Calculated properties

Formula & Space group & Case & Functional & Remark & Result & observed \\
\hline
Ba$_{2}$GeBi$_{5}$ & I4mm, No. 107 & - & DFT-LDA & - & density of states within about 0.4 eV of the Fermi level 0.502 states/eV per atom & - \\
Ga3BN3P & P3m1 & (11-20) surface, 4.8 Å film & DFT (PBEsol) & - & surface energy 1.59 J/m2 & - \\
GdPt2In & P63/mmc & - & HISS & - & calculated band gap 0.00 eV & - \\
Ag$_{2}$TeS & Cmc2$_{1}$, No. 36 & (110) face, 12.2 Å thick film & vdW-DF3-opt1 & doubtful: it includes the strain energy of another functional's geometry & surface energy 0.54 J/m2 & - \\
TaTiV3Cu & R3m & - & DFT (PBEsol) & - & volume 14.1 Å³/atom & - \\
Li$_{2}$CuSbS$_{4}$ & Pc, No. 7 & - & PET-OMAD-S (machine-learned potential) & - & shear modulus (Hill average) 15.16 GPa; Young's modulus (Hill average) 40.21 GPa; highest zone-centre vibration of the computed cell 379.8 cm⁻¹; energy of mixing from Cu3SbS4 and Li3SbS4 in the Pmn21 structure 3.629 meV/atom; Poisson's ratio (Hill average) 0.326; longitudinal speed of sound in a polycrystal 4.221 km/s & - \\
YAu$_{3}$ & Pmmn, No. 59 & - & DFT (r2SCAN) & - & density of states within about 0.2 eV of the Fermi level 0.321 states/eV per atom & - \\
YNbSi & I4/mmm, No. 139 & (001) face, 15.5 Å thick film & r2SCAN+SOC & - & density of states within about 0.2 eV of the Fermi level 0.763 states/eV per atom & - \\
BaMg$_{2}$P$_{2}$O$_{8}$ & P$\bar{3}$, No. 147 & - & hybrid DFT (HSE06) & - & lattice constant a 5.334 Å; lattice constant c 8.084 Å; density 3.134 g/cm³; mean distance to the nearest neighbour 1.678 Å; mean distance from P to its 4 nearest neighbours 1.532 Å & - \\
Sr2Cu2ZnO2Se2 & I4/mmm & - & hybrid DFT (HSE06) & - & lattice constant a 4.063 Å; lattice constant c 18.50 Å; density 6.063 g/cm³; mean distance to the nearest neighbour 2.375 Å; shortest distance between two atoms 2.031 Å & a = 4.065, c = 18.375 Å (powder neutron diffraction) \\
PtNi$_{2}$Ga & I$\bar{4}$m2, No. 119 & - & HISS & - & density of states within about 0.2 eV of the Fermi level 0.585 states/eV per atom; mean Fermi velocity 4.879 10⁵ m/s & - \\
Sc$_{4}$PdGa$_{3}$ & Pmm2, No. 25 & tantalum-for-scandium substitution (next to 7 Ga), sublattice concentration 1/16 & r2SCAN+SOC & - & density of states within about 0.4 eV of the Fermi level 0.699 states/eV per atom & - \\
LiH$_{3}$N$_{3}$C$_{3}$O$_{3}$Cl & R3m, No. 160 & neutral missing hydrogen atom, 28-site supercell & DFT-LDA & - & calculated widest gap near the Fermi level 3.020 eV; calculated gap between filled and empty levels 0.568 eV & - \\
L12 Pt$_{3}$Sn & Pm$\bar{3}$m, No. 221 & aluminum-for-tin substitution, sublattice concentration 1/8 & DFT (r2SCAN) & - & density of states within about 0.4 eV of the Fermi level 0.355 states/eV per atom & - \\
Mn$_{3}$GaN (manganese gallium nitride) & R$\bar{3}$m, No. 166 & carbon-for-nitrogen substitution, sublattice concentration 1/7 & hybrid DFT (HSE06) & - & net spin moment of the cell 66.73 μB; largest spin moment on one atom 3.018 μB & - \\
EuGa & C2/m & (001) surface, 5.2 Å film & HISS & doubtful: it includes the strain energy of another functional's geometry & surface energy 0.50 J/m2 & - \\
Cu3Au-type PtCu$_{3}$ & - & tin-for-platinum substitution, sublattice concentration 1/8 & AM05 & doubtful: it includes the strain energy of another functional's geometry & substitution energy 0.18 eV & - \\
Ba4SbI5 & C2/m & (010) surface, 10.1 Å film & DFT (PBEsol) & - & ionization energy 3.72 eV & - \\
MgBeSn$_{2}$As$_{4}$ & I$\bar{4}$, No. 82 & - & PBE0 & - & calculated band gap 1.86 eV & - \\
Pd3Sb2 & Ibam & (010) surface, 16.3 Å film & DFT-LDA & doubtful: it includes the strain energy of another functional's geometry & surface energy 0.83 J/m2 & - \\
PdCu5 & Cmmm & - & DFT (r2SCAN) & - & density of states within about 0.4 eV of the Fermi level 0.300 states/eV per atom & - \\
Ti$_{2}$TaNb$_{3}$ & P$\bar{1}$, No. 2 & (001) face, 13.8 Å thick film & hybrid DFT (HSE06) & doubtful: it includes the strain energy of another functional's geometry & surface energy 2.31 J/m2 & - \\
MgIrGe & P4/nmm, No. 129 & (100) face, 12.2 Å thick film & BLYP & doubtful: it includes the strain energy of another functional's geometry & surface energy 0.82 J/m2 & - \\
TiMnCoGe & F$\bar{4}$3m, No. 216 & - & PBEsol+DMFT & - & calculated band gap 0.00 eV & - \\
NiAuSnSb & P3m1, No. 156 & arsenic-for-tin substitution, sublattice concentration 1/9 & DFT (r2SCAN) & - & density of states within about 0.4 eV of the Fermi level 0.421 states/eV per atom & - \\
NiTeS$_{2}$ & R$\bar{3}$m, No. 166 & neutral missing tellurium atom, 28-atom simulation cell, with respect to the elemental phases & r2SCAN+SOC & - & formation energy -0.71 eV & - \\
TaRh$_{3}$ & P6$_{3}$/mmc, No. 194 & (0001) face, 4.4 Å thick film & r2SCAN+SOC & - & work function 4.86 eV & - \\
BaMg$_{2}$Ag$_{2}$Ga$_{2}$ & R$\bar{3}$m, No. 166 & - & HISS & - & density of states within about 0.2 eV of the Fermi level 0.438 states/eV per atom & - \\
Al1 Ge1 La1 O5 & C2/c & neutral Al vacancy defect (VAl), 48-site supercell, all Δμ = 0 relative to the elemental phases & DFT (r2SCAN) & - & formation energy 12.15 eV & - \\
HgSe (mercuric selenide) & Pmmn, No. 59 & (100) face, 10.8 Å thick film & Stillinger-Weber (force field) & - & surface energy 0.43 J/m2 & - \\
VOF$_{2}$ (vanadyl difluoride) & Imm2, No. 44 & 2D slab, thickness of 3 layers & r2SCAN+D3(BJ) & - & cleavage energy 0.31 J/m2 & - \\
FeAl3Si2 & Pbcn & Ge substituting for Al (10-fold site), 1 in 12 & DFT (r2SCAN) & - & lattice constant a 6.031 Å; lattice constant b 6.040 Å; lattice constant c 9.391 Å; mean distance from the doped site to its 10 nearest neighbours 2.627 Å; change in volume per atom 0.242 % & - \\